crystal, space group, case, method, remark, result, lab value
monoclinic HfO2, P21/c, "(010) surface, 7.8 Å film", LDA, -, surface energy per unit area 3.1 J/m², -
rhombohedral ordered ScGa0.5Al0.5O3, R3, "neutral Al self-interstitial, vs. pure elements, 40 atoms/cell", r²SCAN, doubtful: it includes the strain energy of another functional's geometry, energy of formation 4.5 eV, -
Zn2As3I, C2/c, "(001) surface, 3.9 Å film", GGA-PBE, -, IP 4.9 eV, -
rutile SnO2, -, biaxially strained by +3% in the (001) plane, WC, -, calculated energy separation between the highest filled and lowest empty states 0.185 eV, -
monoclinic Sn3SSe5, Cm, "2D form, number of layers: 2", PBEsol+D3, -, calculated energy gap 0.8 eV, "bulk Sn3SSe5 (alloy, P-3m1): optical gap 1.41 eV (300 K, piezoreflectance)"
(0 1 0) orthorhombic PtNiSi2 surface, Pmc21, 11.7 Å thick film, GGA-PBEsol, -, electronic density of states near the Fermi level (within about 0.2 eV) 0.499 states/eV per atom, -
trigonal ordered Cd0.25Zn0.75O, P3m1, "Li-for-Zn substitution (site 2 of 3), 1 of 12 replaced", RPBE, doubtful: it includes the strain energy of another functional's geometry, substitution energy E_sub 0.6 eV, -
(0 0 1) fcc Zr surface, -, 11.3 Å thick film, r²SCAN, -, surface energy per unit area 1.5 J/m², "Zr (α (hcp), P63/mmc): mean surface energy 1.9 J/m²"
(1 0 0) tetragonal SrCuNiAs2 surface, I-4m2, 6.2 Å thick film, GGA-PBE, -, calculated energy gap 0.0 eV, -
(1 1 0) Nowotny–Juza LiZnN surface, -, 7.0 Å thick film, GGA-PBE, -, average nearest-neighbor distance 1.997 Å; slab thickness between the outermost nuclei 7.426 Å; smallest interatomic separation 1.961 Å, -
CdBe4S3Se2, R3m, "(11-20) surface, 5.4 Å film", GGA-PBEsol, -, E_vac − E_CBM 3.9 eV, -
(1 1 0) tetragonal Fe2CoNi surface, P4/mmm, 8.2 Å thick film, GGA-PBE, -, average nearest-neighbor distance 2.406 Å; slab thickness between the outermost nuclei 6.371 Å; smallest interatomic separation 2.381 Å, -
(0 1 0) orthorhombic ordered Ni2Ge0.5Si0.5 surface, Pmn21, 10.0 Å thick film, GGA-PBEsol, -, vacuum work function 4.7 eV, -
orthorhombic CsYZnTe3, Cmcm, -, GGA-PBE, -, mass per unit volume 4.927 g/cm3; average nearest-neighbor distance 2.961 Å; unit cell dimension a 4.440 Å; b-axis length 17.32 Å; lattice constant c 11.74 Å; mean bond length at the Y site for 6-fold coordination 3.103 Å, "density 5.229 g/cm³ (orthorhombic, 153 K, X-ray density), a = 4.386, b = 16.712, c = 11.61 Å (153 K, X-ray diffraction, on the paper's own axes)"
In2AlN2P, Cm, "neutral Al vacancy (next to 1 N), 36-atom cell, from the pure elements", GGA-PBEsol, -, energy of formation 4.9 eV, -
CuPt-ordered In0.5Ga0.5P, -, -, HSE06@PBE, -, calculated widest band gap in the vicinity of the Fermi level 1.628 eV; calculated energy separation between the highest filled and lowest empty states 1.628 eV, "band gap 1.8 eV (CuPt-ordered, 298 K, approximate, spontaneously ordered sample)"